Calculated properties

MACE-MPA-0 (machine-learned potential) predicts that SnSiO₄ (F4̄3m) has a volume of 22.9 Å³ per atom.
rev-vdW-DF2 predicts that face-centered cubic hafnium has a volume of 22.2 Å³ per atom. Experimentally, Hf (P63/mmc) has a volume of 22.35 Å³/atom (diffraction).
DFT (PBE) predicts that the zirconium hafnium titanium oxide ZrHfTi₂O₈ (P1̄) has a volume of 11.8 Å³ per atom.
DFT-LDA gives In₆Ga₂Se₅S₃ (Pm) ((001) biaxial strain, ε = -2.4%) a volume of 25.5 Å³ per atom.
DFT (PBEsol) gives zinc-blende SnC (F-43m) a volume of 15.9 Å³ per atom.
r2SCAN meta-GGA predicts that the Co-Pt-Ag-Al compound CoPtAgAl (F4̄3m) (remark: doubtful) has a volume of 14.6 Å³ per atom.
GFN1-xTB (tight binding) predicts that InAl2As2P (P3m1) has a volume of 23.0 Å³ per atom.
DFT (PBEsol) predicts that wurtzite cadmium sulfide has a volume of 24.8 Å³ per atom. As measured, it has a volume of 25.12 Å³/atom (diffraction).
CHGNet 0.3.0 (machine-learned potential) gives SrAl2ZrO6 (Imm2) a volume of 10.7 Å³ per atom.
SevenNet-l3i5 (machine-learned potential) gives Zr3HfO8 (Pmmm) a volume of 11.3 Å³ per atom.
DFT (PBEsol) predicts that the lanthanum gallium aluminum antimonide LaGaAlSb₃ (P3m1) has a volume of 33.7 Å³ per atom.
MACE-MPA-0 (machine-learned potential) predicts that D022 NbGa₃ (external pressure of 5 GPa) has a volume of 15.2 Å³ per atom. Experimentally, NbGa3 (I4/mmm) at ambient pressure has a volume of 15.65 Å³/atom (293 K, diffraction).
PET-MAD-S 1.6+D3(BJ) (machine-learned potential) gives KNaGeF₆ (F4̄3m) ((001) biaxial strain, ε = -1%) a volume of 14.3 Å³ per atom.
DFT (PBEsol) gives the indium yttrium aluminum nitride In₂YAl₃N₆ (Cm) ((001) biaxial strain, ε = +1%) a volume of 13.2 Å³ per atom.
DFT (PBE) predicts that the Ni-Cu compound NiCu₇ (Cmmm) (external pressure of 16 GPa) has a volume of 10.9 Å³ per atom.
DFT-LDA predicts that In₂GaAsSb₂ (Pmn2₁) (ε_[100] = +2.4%, uniaxial) has a volume of 29.9 Å³ per atom.